Q: What does WC give for zinc-blende ZnSe [F-43m]?
A: The computed band gap is 1.33 eV.
Experimentally, it has a band gap of 2.58 eV (sphalerite, at Γ).

Task: estimate the PBE0@PBE result for GaAlN2 [P3m1].
Answer: computed band gap 4.64 eV

Task: estimate the DFT-LDA result for tetragonal CdZn4S5 [I-4m2].
Answer: computed band gap 1.66 eV
As measured, CdZn4S5 (alloy, F-43m) has a band gap of 3.25 eV (film, 190 nm, optical absorption).

Q: What does optB88-vdW give for Ti2Rh [I4/mcm] (on the lattice of Zr2Rh)?
A: The computed band gap is 0.00 eV.
In the lab, unstrained Ti2Rh (phase not stated) shows a band gap of 0 eV (a metal, no gap).

Q: What does DFT (PBE) give for rutile-type manganous fluoride?
A: The computed band gap is 2.34 eV.
Experiment gives it a band gap of 9.0 eV (rutile).

Task: estimate the HSE06@PBE result for tetragonal Si (elemental silicon) [P43212].
Answer: computed band gap 1.73 eV
As measured, Si (diamond structure, Fd-3m) has a band gap of 1.12 eV.

Q: What does optB86b-vdW give for triclinic Si9Ge3N16 [P1] (-1% biaxial strain in the (100) plane)?
A: The computed band gap is 3.98 eV.

Task: estimate the MS2 result for Chevrel-phase NaMo6Se8.
Answer: computed band gap 0.00 eV

Task: estimate the DFT (PBE) result for gamma′-Pt3Al (on the lattice of Pt3Ni).
Answer: computed band gap 0.00 eV

Task: estimate the DFT (r2SCAN) result for cubic PtIn2 [Fm-3m] (+2% biaxial strain in the (001) plane).
Answer: computed band gap 0.00 eV

Task: estimate the hybrid DFT (HSE06) result for calcite-type gallium orthoborate [R-3c].
Answer: computed band gap 6.30 eV

Q: What does DFT-LDA give for orthorhombic Sc3InN4 [Cmmm] (+1% uniaxial strain along [001])?
A: The computed band gap is 0.67 eV.